DFT results

Formula & Space group & Case & measured & Functional & Remark & Result \\
\hline
NS2 & P42nm, No. 102 & at 4 gigapascals & - & rev-vdW-DF2 & - & calculated energy gap 0.86 eV \\
FeSi & Pm-3m, No. 221 & +1.5% biaxial strain parallel to (111) & - & vdW-DF3-opt2 & - & average volume per atom 10.4 Å³/atom \\
Ga4AlBP6 & P3m1, No. 156 & - & - & GW (G0W0@HSE06) & - & calculated E_g^dir 1.786 eV \\
Sb2AlPAs2 & P3m1, No. 156 & at 3 gigapascals & - & mTASK & - & N(E) within ~0.4 eV of E_F 0.139 states/eV per atom \\
HfNb4CN4 & R3m & - & - & PBEsol & - & N(E) within ~0.2 eV of E_F 0.400 states/eV per atom \\
Ba4Hf3RuO12 & P4/mmm & - & - & r2SCAN & - & N(E) within ~0.4 eV of E_F 0.105 states/eV per atom; spin polarization near the Fermi level -72.02 %; largest local spin magnetic moment μ_spin 1.582 μB \\
GaB4As3PSb & P1, No. 1 & at 3 gigapascals & - & r2SCAN & - & hole effective mass (harmonic mean over directions) 0.222 m0 \\
Cr3Fe & Cmcm, No. 63 & -2.4% biaxial strain parallel to (001) & - & PBEsol & - & net spin moment 0.41 μB per atom \\
La2Rh4FeSb3 & P-4m2, No. 115 & - & - & PET-OMat-S (machine-learned potential) & - & lowest zone-center optical phonon frequency (negative if imaginary) 56.73 1/cm \\
Ni2S2ClI & Pmm2 & - & - & rev-vdW-DF2 & - & N(E) within ~0.2 eV of E_F 0.699 states/eV per atom \\
FeGa5 & I4/mcm, No. 140 & - & - & HSE12 & - & net spin moment 0.42 μB per atom \\
Ca2FeO3Cl & P4/nmm, No. 129 & +2% biaxial strain parallel to (001) & - & SevenNet-l3i5 (machine-learned potential) & - & strain energy per atom 6.726 meV per atom; average of the two in-plane principal stresses (tension taken as positive) 3.565 GPa \\
NbMo2Te6 & C2/m, No. 12 & - & - & MS-PBEl & - & N(E) within ~0.2 eV of E_F 0.307 states/eV per atom \\
C26H12Br4FeO2S12 & C2/c, No. 15 & +2% biaxial strain parallel to (001) & C26H12Br4FeO2S12 (C2/c): a = 39.69, b = 7.01, c = 13.14 Å (296.1 K, X-ray diffraction, on the paper's own axes) & r²SCAN+D3(BJ) & - & a-axis lattice constant 40.36 Å; b lattice parameter 7.048 Å; lattice constant c 12.71 Å; theoretical density 2.141 g/cm3; avg. NN distance r_NN 1.402 Å; shortest center-to-vertex distance in the H coordination polyhedron 1.080 Å \\
ZnTe & Pnma, No. 62 & - & ZnTe (sphalerite, F-43m): band gap = 2.2 eV & B3PW91 & - & calculated energy gap 2.15 eV \\
Li2HgSiSe4 & C2, No. 5 & - & - & HSE06 & - & configurational energy (I-42m ordering taken as zero) -1.040 meV per atom \\
Mn2Fe5In & I4/mmm, No. 139 & - & - & PBEsol+SOC & - & N(E) within ~0.2 eV of E_F 1.254 states/eV per atom; largest local spin magnetic moment μ_spin 2.516 μB; largest magnitude of the atomic orbital moment μ_L 0.065 μB \\
Hf3Se4Te2 & C2/m, No. 12 & at 1.5 gigapascals & - & r²SCAN+D3(BJ) & - & average volume per atom 26.0 Å³/atom \\
SrMnHgGa2 & P4/mmm, No. 123 & - & - & rSCAN & doubtful: it includes the strain energy of another functional's geometry & ΔE_f -0.22 eV per atom \\
C10H6Br2AgI4N2 & P-1 & at 2 GPa & - & r²SCAN+D3(BJ) & doubtful: the average over energy may be far from the value at the Fermi level itself, and can even change the other way & N(E) within ~0.4 eV of E_F 0.116 states/eV per atom \\
Ni7Ag & Fmm2, No. 42 & - & - & PET-OMat-S (machine-learned potential) & without LO-TO splitting & highest-frequency Γ mode without LO–TO splitting 300 1/cm \\
KLaIn2Cl6 & R3, No. 146 & - & - & PBEsol & - & lowest zone-center optical phonon frequency (negative if imaginary) 43.29 1/cm \\
Hf7AlC2N2 & Pmm2, No. 25 & under biaxial strain of +3% in the (001) plane, other dimensions fixed & - & HSE06 & - & N(E) within ~0.4 eV of E_F 0.356 states/eV per atom \\
SeO2 & Aea2, No. 41 & - & - & r²SCAN+D3(BJ) & - & electron effective mass 1.28 m0 \\
SrMn2Te3 & P-3m1, No. 164 & - & - & mTASK & not the ground state & net spin moment 1.67 μB per atom \\
CsFe2P2 & I4/mmm, No. 139 & - & - & PBEsol & - & ΔE_f -0.58 eV per atom \\
ZrSnS4 & P-4m2, No. 115 & -2% axial strain in the [001] direction & - & PET-MAD-S 1.6+D3(BJ) (machine-learned potential) & - & strain energy per atom 1.501 meV per atom; tension-positive uniaxial stress -1.002 GPa \\
Ag2AsOF5 & Imm2, No. 44 & - & - & PBEsol & - & electron effective mass 0.53 m0 \\
MnPbSb2O8 & Cmmm & - & - & r2SCAN & - & average volume per atom 12.6 Å³/atom \\
Y2Ru2O7 & Fd-3m, No. 227 & - & ordered moment = 1.36 μB (cubic pyrochlore, for Ru, neutron powder diffraction) & HSE06 & doubtful: the run may have ended in a false, metastable or unconverged electronic or spin state & largest local spin magnetic moment μ_spin 0.097 μB \\
ordered SrPdSi0.5Ge2.5 & Amm2, No. 38 & - & - & r2SCAN & - & N(E) within ~0.2 eV of E_F 0.344 states/eV per atom \\
Nb4P5 & I4/m & -0.5% biaxial strain in the (001) plane & - & GAM & - & N(E) within ~0.2 eV of E_F 0.501 states/eV per atom \\